First-principles data

Calculations on HfFeIrAl in #216 with DFT (r2SCAN) yield a mean phonon frequency (Hf) of 158 cm-1, a mean phonon frequency (Fe) of 226 cm-1, a mean phonon frequency (Ir) of 146 cm-1 and a mean phonon frequency (Al) of 300 cm-1.

With DFT (r2SCAN), we obtain for La$_{2}$ZrS$_{5}$ in #62 a mean phonon frequency (La) of 111 cm-1, a mean phonon frequency (Zr) of 164 cm-1 and a mean phonon frequency (S) of 231 cm-1.

Calculations on 2H-tantalum(IV) selenide in #194 with r2SCAN+rVV10 yield a mean phonon frequency of 163 cm-1, a Debye temperature of the mean phonon frequency of 312 K, a widest phonon gap of 12 cm-1, a zero point energy of 30.2 meV/atom and an isochoric specific heat at 298 K of 0.208 J/(g K). Experiment gives it a Debye temperature of 202 K (2H, calorimetric, specific heat).

With DFT (r2SCAN), we obtain for EuGa$_{2}$Si$_{2}$O$_{8}$ in #147 a mean phonon frequency of 440 cm-1, a Debye temperature of the mean phonon frequency of 844 K, a widest phonon gap of 198 cm-1, a zero point energy of 81.8 meV/atom and an isochoric specific heat at 298 K of 0.469 J/(g K).

Calculations on trithallium phosphate in #173 with DFT (r2SCAN) yield a mean phonon frequency (Tl) of 56 cm-1, a mean phonon frequency (P) of 606 cm-1 and a mean phonon frequency (O) of 449 cm-1.

Calculations on Sr$_{3}$Mn$_{2}$TiO$_{9}$ in #164 with r2SCAN+U yield a mean phonon frequency (Sr) of 141 cm-1, a mean phonon frequency (Mn) of 331 cm-1, a mean phonon frequency (Ti) of 308 cm-1 and a mean phonon frequency (O) of 406 cm-1.

With DFT (r2SCAN), we obtain for RuPS in #14 a mean phonon frequency (Ru) of 231 cm-1, a mean phonon frequency (P) of 342 cm-1 and a mean phonon frequency (S) of 355 cm-1.

Calculations on ZrCr2 in Cmcm with DFT (r2SCAN) yield a mean phonon frequency (Zr) of 137 cm-1 and a mean phonon frequency (Cr) of 190 cm-1.